Calculated properties

La4Ge2N (space group I4/mmm)
functional: DFT-r2SCAN
calculated band gap E_g: 0.00 eV

EuPb2Bi (space group P4/mmm)
functional: r2SCAN+rVV10
shear modulus G: 16 GPa
Young's modulus of elasticity: 43 GPa

TiAl2 (space group C2/m)
functional: DFT-PBEsol
theoretical density: 3.61 g/cm3
decomposition energy ΔE_d (compound minus competing phases): 25 meV atom⁻¹
density of states at the Fermi level: 0.43 per eV per atom
measured: TiAl2 (I41/amd): density 3.512 g/cm³ (X-ray density)

Dy12TiSi11O41 (space group Cm)
functional: DFT-HSE06
remark: 4f levels left out
calculated band gap E_g: 5.09 eV

Zn4Mn3Fe4O16 (space group Cm)
functional: r2SCAN+U
magnetization M: 0.00 μB/atom

(001) Cs2Rh2Cu4P5 surface (space group I4/mmm)
functional: DFT-r2SCAN
E_surf: 0.36 J/m²

CdZn2F6 (space group Pbcn)
functional: DFT-r2SCAN
enthalpy of formation: -2.55 eV/atom

W3Te2S4 (space group C2)
functional: r2SCAN+rVV10
theoretical density: 8.21 g/cm3
decomposition energy ΔE_d (compound minus competing phases): 28 meV atom⁻¹
E_coh: 5.32 eV/atom

LiScHf4Zr15O39 (space group P1)
functional: G0W0 with spin-orbit coupling
calculated band gap E_g: 2.69 eV

SrBi2Se4 (space group Imma)
functional: r2SCAN+rVV10
theoretical density: 6.29 g/cm3
decomposition energy ΔE_d (compound minus competing phases): 63 meV atom⁻¹
E_coh: 3.49 eV/atom

Ti4TaC5 (space group I4/m)
functional: DFT-r2SCAN
enthalpy of formation: -0.97 eV/atom

(20-21) LuScSb2 surface (space group P-3m1)
functional: r2SCAN+rVV10
workfunction: 4.11 eV

cubic potassium tantalum oxide
functional: r2SCANh
enthalpy of formation: -2.93 eV/atom
measured: formation enthalpy -1408 kJ/mol, or -2.919 eV/atom (perovskite, powder, calorimetry)

sodium digermanate (Na2Ge2O5) (space group P21/c)
functional: HSEsol
magnetization M: 0.00 μB/atom

Y3AlO6 (space group Pnma)
functional: DFT-HSE06
magnetization M: 0.00 μB/atom

Sc6Al4B9 (space group P-3m1)
functional: DFT-r2SCAN
enthalpy of formation: -0.70 eV/atom